{"formula": "cubic TiMn7Co16Si8", "sg": "Fm-3m, cubic", "xc": "r2SCAN", "cell volume per atom [Å3/atom]": 11.0}
{"formula": "monoclinic CoScVS4", "sg": "Cm, monoclinic", "xc": "r2SCAN+rVV10", "magnetic moment [μB per atom]": 0.00}
{"formula": "tetragonal BaAl2Ge", "sg": "P4mm, tetragonal", "xc": "r2SCAN", "calculated band gap E_g [eV]": 0.00}
{"formula": "orthorhombic RhOF", "sg": "Pnma, orthorhombic", "xc": "r2SCAN", "cell volume per atom [Å3/atom]": 12.1}
{"formula": "triclinic Sr3LaWN5", "sg": "P1, triclinic", "xc": "r2SCAN", "magnetic moment [μB per atom]": 0.00}
{"formula": "monoclinic Co2Ni4B", "sg": "C2/m, monoclinic", "xc": "r2SCAN", "remark": "the magnetic order is undecided", "magnetic moment [μB per atom]": 0.65}
{"formula": "triclinic NiSc2O4", "sg": "P-1, triclinic", "xc": "r2SCAN+U", "cell volume per atom [Å3/atom]": 11.1}
{"formula": "orthorhombic MnFe6In3GaTiO18", "sg": "Pnn2, orthorhombic", "xc": "r2SCAN+U", "E_FM − E_min (minimum over collinear and non-collinear orders) [meV per magnetic atom]": 213}
{"formula": "trigonal Ge3MoN3", "sg": "P-3m1, trigonal", "xc": "r2SCAN", "theoretical density [g cm⁻³]": 6.31, "energy of cohesion [eV/atom]": 4.69, "DOS at E_F [per eV per atom]": 0.115}
{"formula": "monoclinic SrTiInSi2", "sg": "P21/m, monoclinic", "xc": "r2SCAN", "theoretical density [g cm⁻³]": 4.70, "E_hull (compound itself excluded from the hull) [meV atom⁻¹]": 70, "energy of cohesion [eV/atom]": 4.21, "DOS at E_F [per eV per atom]": 0.27}
{"formula": "monoclinic VMoF8", "sg": "C2/m, monoclinic", "xc": "HSE06+D3", "magnetic moment [μB per atom]": 0.00}
{"formula": "triclinic CuAl3Te5", "sg": "P1, triclinic", "xc": "a learned potential, on a structure that the potential relaxed and DFT didn't", "equilibrium volume V_0 from ML force field relaxation only (no DFT relaxation) [Å3/atom]": 28.94, "MLIP formation energy (MLIP-relaxed structure, no DFT relaxation) [eV/atom]": -0.527, "MLIP energy above competing phases (MLIP-relaxed structure, no DFT relaxation) [meV atom⁻¹]": 2}
{"formula": "L12 Mn3Ge", "sg": "Pm-3m", "xc": "r2SCAN", "maximum atomic magnetic moment μ_max [μ_B]": 3.51, "volume magnetization μ_0M [T]": 0.00, "magnitude of the spin polarization at the Fermi level [%]": 0.00, "energetic preference for ferromagnetism over the lowest-lying alternative ordering [meV per magnetic atom]": -115, "measured": "ordered moment = 0.87 μB (powder, for Mn, saturation magnetisation per Mn); Mn3Ge (D0_22, I4/mmm): saturation magnetisation = 0.09 T (298 K)"}
{"formula": "orthorhombic ZnSn2SiO5", "sg": "P212121, orthorhombic", "xc": "r2SCAN+rVV10", "calculated min. direct gap [eV]": 2.38}
{"formula": "ZnSnS", "sg": "P21", "xc": "r2SCAN+rVV10", "theoretical density [g cm⁻³]": 4.82, "E_hull (compound itself excluded from the hull) [meV atom⁻¹]": 63, "energy of cohesion [eV/atom]": 3.33}
{"formula": "NaY3FeOs3O14", "sg": "R-3m", "xc": "r2SCAN+U, by a search for non-collinear orders", "net magnetic moment (non-collinear calculation) [μB per formula unit]": 0.00}
{"formula": "orthorhombic FeNi2", "sg": "Cmmm, orthorhombic", "xc": "r2SCAN with spin-orbit coupling, self-consistent", "MAE per unit volume K in r2SCAN with self-consistent spin-orbit coupling [MJ/m³]": 0.18, "self-consistent r2SCAN magnetic anisotropy energy per magnetic atom [meV]": 0.012}
{"formula": "monoclinic Ta3N4", "sg": "P21/m, monoclinic", "xc": "r2SCAN", "calculated band gap E_g [eV]": 0.00}
{"formula": "cubic Au2Se", "sg": "Pn-3m, cubic", "xc": "r2SCAN+rVV10", "cell volume per atom [Å3/atom]": 27.8}
{"formula": "monoclinic YCF7", "sg": "P21, monoclinic", "xc": "r2SCAN+rVV10", "cell volume per atom [Å3/atom]": 13.1}
{"formula": "trigonal Al2SeO6", "sg": "P321, trigonal", "xc": "HSE06", "heat of formation [eV/atom]": -1.96}
{"formula": "cubic zinc(II) oxide", "sg": "F-43m, cubic", "xc": "r2SCAN", "heat of formation [eV/atom]": -1.63, "measured": "ZnO (P63mc): formation enthalpy = -349.6 kJ/mol"}
{"formula": "monoclinic Fe3GaO4F4", "sg": "Pm, monoclinic", "xc": "r2SCAN+U", "energy lowering from the most stable collinear to a spiral spin structure [meV per magnetic atom]": 9.0, "twist rate of the spin spiral [° per nm]": 314, "pitch length of the magnetic spiral [Å]": 11, "departure from collinearity between the closest mutually rotated neighbouring moments in the spiral [degrees]": 84}
{"formula": "Cr6Co3NiSi2C2", "sg": "Ima2", "xc": "r2SCAN", "shear modulus [GPa]": 143, "Young's modulus [GPa]": 354}